First-principles data

formula & symmetry & functional & V/N [Å3/atom] & observed \\
\hline
RbTi(CO$_{3}$)$_{2}$ & R-3m, rhombohedral & r2SCAN+rVV10 & 12.5 & - \\
Ni2TiS3 & P63/mmc & r2SCAN+rVV10 & 14.2 & - \\
Ni$_{2}$ScSbO$_{6}$ & R3, rhombohedral & r2SCAN+rVV10 & 10.7 & - \\
Zr$_{5}$GaSb$_{3}$ & Cmcm, orthorhombic & r2SCAN meta-GGA & 21.6 & - \\
Cr$_{3}$WO$_{8}$ & Cmmm, orthorhombic & r2SCAN+U & 10.2 & - \\
KBe$_{2}$F$_{5}$ & C2/c, monoclinic & r2SCAN+rVV10 & 12.4 & - \\
CaZnIn & P-62m, hexagonal & r2SCAN meta-GGA & 23.5 & - \\
CuS & Pa-3, cubic & DFT (PBE) & 16.2 & CuS (P63/mmc): volume 17.01 Å³/atom (diffraction) \\
half-Heusler MnCoSb & F-43m & r2SCAN meta-GGA & 16.6 & - \\
Ba$_{2}$Eu$_{2}$Sb$_{2}$O & I4/mmm, tetragonal & r2SCAN+rVV10 & 31.5 & - \\
VWC2 & R3m & DFT (PBE) & 9.8 & - \\
NiNbSe$_{3}$ & C2/m, monoclinic & r2SCAN+rVV10 & 21.6 & - \\
PbMnO$_{3}$ & P6$_{3}$mc, hexagonal & r2SCAN+U & 13.8 & - \\
Nb$_{3}$Ni$_{3}$B$_{2}$P & P-62m, hexagonal & r2SCAN meta-GGA & 11.7 & - \\
Rb2AgI & R-3m & r2SCAN+rVV10 & 47.2 & - \\
Ca(SeH)Br & P63mc & r2SCAN+rVV10 & 26.3 & - \\
BeTiN$_{2}$ & P2$_{1}$/c, monoclinic & r2SCANh & 9.2 & - \\
Sr$_{2}$PtSe & Fm-3m, cubic & r2SCAN+rVV10 & 25.6 & - \\
Ni$_{3}$RhO$_{6}$ & R3, rhombohedral & r2SCAN meta-GGA & 9.4 & - \\
TiOsB & Cmcm, orthorhombic & DFT (PBE) & 11.7 & - \\
KMn3O6 & Ama2 & r2SCAN meta-GGA & 14.0 & - \\
La$_{3}$Pd$_{3}$Bi$_{4}$ & I-43d, cubic & r2SCAN meta-GGA & 26.7 & - \\
MgZnS$_{2}$ & I-42d, tetragonal & r2SCAN meta-GGA & 21.1 & - \\
CuNi$_{2}$O$_{3}$ & C2/m, monoclinic & r2SCAN meta-GGA & 9.2 & - \\